Within PBE, ordered GaP0.25As0.75 (I-42m) is found to have a volume of 23.0 Å^3/atom.
SiO2 (Pna21) was studied in BKS (force field) (remark: doubtful), where its volume equals 14.9 Å^3/atom. Experimentally, SiO2 (P3121) has a volume of 12.58 Å³/atom (diffraction).